DFT results

## BaZnSeS in P2/m, monoclinic
MGGAC results
mean electron effective mass: 0.41 electron masses

## NbW$_4$Mo in C2/m, monoclinic, Zr incorporated on the W sublattice (next to 2 Mo, 1 Nb and 5 W), 1-in-24 replacement
r2SCAN+D3(BJ)-ATM results
substitution energy: 0.41 eV

## Y$_5$Bi$_4$Se (1 0 0) surface in I4/m, tetragonal, t$_{film}$ = 14.5 Å
r²SCAN results
work function: 3.55 eV

## Ca4Mg in P-421c, (110) surface, 14.9 Å film
vdW-DF2 results
work function: 3.04 eV

## Sc$_5$SiSe$_2$S$_3$ in C2/m, monoclinic
PBEsol results
volume: 19.9 Å³ per atom

## MgSc5Zn4 in P4/mmm, (101) surface, 9.7 Å film
PBEsol results
density of states within about 0.2 eV of the Fermi level: 1.227 states/eV per atom

## CoPt5 in P-62m, Au substituting for Pt (next to 2 Co and 10 Pt), 1 in 30
SevenNet-l3i5 (machine-learned potential) results
substitution energy: 0.51 eV

## Ag$_3$Al$_5$ in P3m1, trigonal
PBEsol results
density of states within about 0.4 eV of the Fermi level: 0.361 states/eV per atom

## Al$_2$B$_2$P$_3$Sb (11$\bar{2}$0) surface in R3m, rhombohedral, t$_{film}$ = 3.7 Å
HLE17 results
ionization potential: 6.17 eV

## inverse perovskite Sr$_3$GeO (1 0 0) surface in Pnma, orthorhombic, t$_{film}$ = 3.5 Å
HISS+SOC results
ionization potential: 2.57 eV

## LaPtGa3 in I4mm, (100) surface, 4.3 Å film
HSE06 results
remark: doubtful: it includes the strain energy of another functional's geometry
surface energy: 1.24 J/m²

## HfTaS2Se2 in C2/m, sheet, 4 layers
rVV10 results
density of states within about 0.2 eV of the Fermi level: 0.419 states/eV per atom

## Ga3Al2P3Sb2 in Imm2
SevenNet-0 (machine-learned potential) results
shear modulus (Hill average): 25.36 GPa
Young's modulus (Hill average): 66.84 GPa
Poisson's ratio (Hill average): 0.318
Vickers hardness (empirical estimate): 3.830 GPa
longitudinal speed of sound in a polycrystal: 4.764 km/s
transverse speed of sound in a polycrystal: 2.462 km/s

## Ca$_4$Au$_5$Si$_3$ in Cm, monoclinic, neutral missing Si atom (site 1 of 3), 36-atom simulation cell
r²SCAN results
mean outward shift of the defect site's first shell of neighbours: 0.198 Å
largest shift of a host atom: 0.315 Å

## ordered Sr$_2$Si$_{0.5}$Ge$_{0.5}$O$_4$ in F222, orthorhombic
HSE06 results
density: 4.383 g/cm³
mean distance to the nearest neighbour: 1.925 Å
lattice constant a: 6.508 Å
lattice constant b: 10.37 Å
lattice constant c: 13.01 Å
mean distance from Ge to its 4 nearest neighbours: 1.757 Å

## Ni4Al, (001) film, about 7 Å thick
PBEsol results
lattice constant a: 5.518 Å
lattice constant b: 7.804 Å
mean distance to the nearest neighbour: 2.426 Å
height between the outermost atoms: 5.360 Å

## ordered Sc$_{0.6}$Ga$_{0.4}$N in Immm, orthorhombic
HISS results
calculated smallest direct gap: 2.768 eV

## FrRb$_2$Ag$_3$Sb$_2$ in R$\bar{3}$m, rhombohedral
revPBE0 results
calculated widest gap near the Fermi level: 2.465 eV
calculated gap between filled and empty levels: 2.465 eV

## orthorhombic ZnSiN2 in Pna21, Ag substituting for Zn, 1 in 8
HSE06 results
calculated widest gap near the Fermi level: 2.946 eV
net spin moment of the cell: 1 μB
largest spin moment on one atom: 0.299 μB

## TlPO$_3$ in P2$_1$/c, monoclinic
HSE06 results
lattice constant a: 6.477 Å
lattice constant b: 4.335 Å
lattice constant c: 13.40 Å
density: 5.426 g/cm³
mean distance to the nearest neighbour: 1.785 Å
β of the conventional cell: 112.8 °
measured: a = 6.304 Å (single crystal, 296 K, single-crystal X-ray diffraction, on the paper's own axes)

## CrMoAs$_2$ (0 1 0) surface in Pmc2$_1$, orthorhombic, t$_{film}$ = 6.2 Å
r²SCAN results
surface energy: 2.28 J/m²

## Heusler FeCo$_2$Ge in Fm$\bar{3}$m, cubic
rMS-RPBEl results
largest spin moment on one atom: 3.046 μB

## IrAsTe (1 0 0) surface in Pmn2$_1$, orthorhombic, t$_{film}$ = 13.8 Å
PBEsol results
surface energy: 1.49 J/m²

## MgSc2N in P63/mmc
PET-OMAD-S (machine-learned potential) results
formation energy: -1.09 eV per atom

## La$_3$Ir$_2$PtSn$_3$ (10$\bar{1}$0) surface in P$\bar{6}$2m, hexagonal, t$_{film}$ = 19.4 Å
HSE12s results
calculated band gap: 0.00 eV

## TaWS$_3$Se in P1, triclinic, Bi incorporated on the Se sublattice (next to 2 Ta and 1 W), 1-in-4 replacement
SOGGA results
remark: doubtful: it includes the strain energy of another functional's geometry
substitution energy: 1.44 eV

## CaSiN$_2$ in Pna2$_1$, orthorhombic, S incorporated on the N sublattice (site 2 of 2), 1-in-16 replacement
LDA results
calculated widest gap near the Fermi level: 2.855 eV
calculated gap between filled and empty levels: 0.000 eV
measured: undoped CaSiN2 (orthorhombic, Pbca): optical gap = 4.16 eV (powder, diffuse reflection spectrum)

## RhNi$_2$Pt$_2$ in C2/m, monoclinic
MACE-MPA-0 (machine-learned potential) results
transverse speed of sound in a polycrystal: 2.349 km/s
elastic Debye temperature: 328.3 K

## CoAl (0 0 1) surface in P2$_1$3, cubic, t$_{film}$ = 4.5 Å
PBEsol results
density of states within about 0.2 eV of the Fermi level: 0.671 states/eV per atom

## Pd5Au2Te in I4/mmm, (100) surface, 8.1 Å film
HSE06 results
remark: doubtful: it includes the strain energy of another functional's geometry
surface energy: 1.05 J/m²

## ordered Mg$_{0.5}$Zn$_{0.5}$S$_{0.625}$Se$_{0.375}$ in P3m1, trigonal, Cu incorporated on the Zn sublattice (site 4 of 4), 1-in-12 replacement
HSE06 results
remark: doubtful: a missing or small moment may come from starting with too little spin, or none
calculated widest gap near the Fermi level: 2.297 eV
calculated gap between filled and empty levels: 0.000 eV
net spin moment of the cell: 0.000 μB
largest spin moment on one atom: 0.000 μB

## ZrTi2N4 in Cmcm, Sb substituting for Ti, 1 in 12
PBEsol results
density of states within about 0.4 eV of the Fermi level: 0.076 states/eV per atom